{"formula": "half-Heusler TmAuSn (110) surface", "case": "4.7 Å thick layer", "xc": "PBEsol+SOC", "work function [eV]": 3.49}
{"formula": "Ba3Bi2S8", "sg": "P-3m1", "xc": "r²SCAN", "effective mass of electrons [m₀]": 0.26}
{"formula": "WMo2Al", "sg": "Fm-3m", "case": "Al-site Hg, 12.5% Hg-doped", "xc": "r²SCAN", "a [angstrom]": 6.296, "mean dopant–neighbour distance over the 8 closest atoms [angstrom]": 2.784, "per-atom volume change ΔV/V0 [%]": 1.030}
{"formula": "Lu2SiO5", "sg": "P2_1/c", "xc": "DD-r2SCANH", "calculated widest gap in the density of states around EF [eV]": 7.732, "calculated HOMO-LUMO gap [eV]": 7.732, "measured": "Lu2SiO5 (C2/c): optical gap = 6.6 eV (8 K)"}